| Crystal | Space group | Case | Functional | Remark | Result | measured |
|---|---|---|---|---|---|---|
| cubic Ba2BiAlO6 | Fm-3m | neutral oxygen vacancy (V_O), O-rich conditions | r2SCAN+rVV10 | - | formation energy E_f 1.7 eV | - |
| PbCu7Mn4AlGe3Se16 | P1 | - | r2SCAN | - | V/N 23 Å^3/atom | - |
| cubic Sr2MnGeO6 | Fm-3m | - | r2SCAN+rVV10 | - | B_0 198 GPa | - |
| rhombohedral Ba5MgSc2W2O15 | R-3m | - | HSE06 | - | computed bandgap 4.1 eV | - |
| tetragonal Mo4CrGe3 | I4/mcm | - | r2SCAN | - | ΔH_f -0.1 eV per atom | - |
| tetragonal K2Cu2HfTe4 | P42/mcm | - | r2SCAN | - | D_calc 5.38 g cm⁻³; E_hull (compound itself excluded from the hull) 2 meV per atom; cohesive energy 3.62 eV per atom | - |
| orthorhombic CeTh7O16 | Fmmm | (1 1 0) face | r2SCAN | with the H2O split | E_ads(H2O) -0.85 eV | - |
| palmierite-type Ba3Nb2O8 | R-3m | - | r2SCAN | - | V/N 17 Å^3/atom | volume = 17.29 Å³/atom (diffraction) |